Within MACE-MPA-0 (machine-learned potential), Y3Sb2P [Immm, no. 71] is found to have a cell volume per atom of 27.4 A^3/atom. fluorite-type barium difluoride was studied in DFT (LDA), where its cell volume per atom equals 18.5 A^3/atom. Measurements on it find a volume of 19.86 Å³/atom (diffraction). Within PET-MAD-S 1.6+D3(BJ) (machine-learned potential), InAlPAs [Pmm2, no. 25] is found to have a cell volume per atom of 23.9 A^3/atom. YScN2 [P4/mmm] was studied in PET-MAD-S 1.6 (machine-learned potential), where its cell volume per atom equals 13.1 A^3/atom. nickel antimonide sulfide [P2_13, no. 198] was studied in MACE-MPA-0 (machine-learned potential), where its cell volume per atom equals 17.6 A^3/atom. Experiment gives it a volume of 16.95 Å³/atom (diffraction). Within DFT-PBE, Ta3CN2 [Amm2, no. 38] is found to have a cell volume per atom of 11.8 A^3/atom. PbMg2I6 [Cm, no. 8] was studied in PBEsol+D3(BJ), where its cell volume per atom equals 33.0 A^3/atom. Sn2PbGe8Si3 [Cm, no. 8] was studied in PET-OMat-S (machine-learned potential), where its cell volume per atom equals 25.7 A^3/atom. Hg2SeTe [P3m1] was studied in Stillinger-Weber (force field), where its cell volume per atom equals 30.8 A^3/atom. zinc-blende AlAs [F-43m] was studied in DFT-PBE, where its cell volume per atom equals 23.5 A^3/atom. In the lab, it shows a volume of 22.67 Å³/atom (diffraction). CuTaO3 [R-3c, no. 167] was studied in DFT-PBEsol, where its cell volume per atom equals 11.0 A^3/atom. hcp titanium was studied in DFT-PBE, where its cell volume per atom equals 17.4 A^3/atom. When it is measured, the volume is 17.64 Å³/atom (diffraction). Within DFT-PBEsol, GeTi3O8 [R3m, no. 160] is found to have a cell volume per atom of 23.4 A^3/atom. Within PET-OMat-S+D3(BJ) (machine-learned potential), α-quartz GeO2 [P3121] is found to have a cell volume per atom of 13.7 A^3/atom. Measurements on GeO2 (P3121) find a volume of 13.54 Å³/atom (298 K, diffraction). Within PET-OMAD-S (machine-learned potential), Bi3Sb [Cm] is found to have a cell volume per atom of 33.3 A^3/atom. GeSb2Te4 [R3m] was studied in rev-vdW-DF2, where its cell volume per atom equals 31.2 A^3/atom. sodium bismuth disulfide [R-3m, no. 166] was studied in PET-OMat-S (machine-learned potential), where its cell volume per atom equals 24.4 A^3/atom. Within DFT-PBE, Na3AsSe4 [P-42_1c, no. 114] is found to have a cell volume per atom of 25.8 A^3/atom. orthorhombic ruthenium ditelluride was studied in PET-OMat-S (machine-learned potential), where its cell volume per atom equals 23.4 A^3/atom. In the lab, RuTe2 (Pnnm) shows a volume of 22.66 Å³/atom (diffraction). Within DFT-PBEsol, Sc3GaO6 [R3, no. 146] is found to have a cell volume per atom of 11.1 A^3/atom. zirconium(IV) telluride [P-3m1, no. 164] was studied in PBE+D3(BJ), where its cell volume per atom equals 28.4 A^3/atom. cubic BaTiO3 [Pm-3m] was studied in DFT-r2SCAN, where its cell volume per atom equals 12.7 A^3/atom. Experiment gives it a volume of 12.86 Å³/atom (diffraction). rock-salt rubidium fluoride was studied in DFT-PBEsol, where its cell volume per atom equals 21.9 A^3/atom. Experiment gives it a volume of 22.43 Å³/atom (diffraction). Within DFT-PBEsol, Co2PdNi [Pmmm, no. 47] is found to have a cell volume per atom of 11.6 A^3/atom. Within DFT-PBE, Fe3Mo [Fm-3m, no. 225] is found to have a cell volume per atom of 12.5 A^3/atom. MgCuCr4Se8 [F-43m, no. 216] was studied in DFT-PBE, where its cell volume per atom equals 21.2 A^3/atom. Within MACE-MPA-0 (machine-learned potential), cadmium selenate [Cmcm, no. 63] is found to have a cell volume per atom of 15.3 A^3/atom. Ba2CaPbO [P4/mmm] was studied in SevenNet-l3i5 (machine-learned potential), where its cell volume per atom equals 31.8 A^3/atom. Within SevenNet-0+D3(BJ) (machine-learned potential), ordered Hg0.5Cd0.5Se [P3m1, no. 156] is found to have a cell volume per atom of 29.2 A^3/atom. Within MACE-MPA-0 (machine-learned potential), Mg2ZnO3 [I4/mmm, no. 139] is found to have a cell volume per atom of 9.8 A^3/atom. Ge2Sn4S3Se3 [P2/m, no. 10] was studied in PET-OMat-S (machine-learned potential), where its cell volume per atom equals 24.7 A^3/atom. GeSi2N4 [R3m] was studied in PET-OMAD-S (machine-learned potential), where its cell volume per atom equals 8.8 A^3/atom.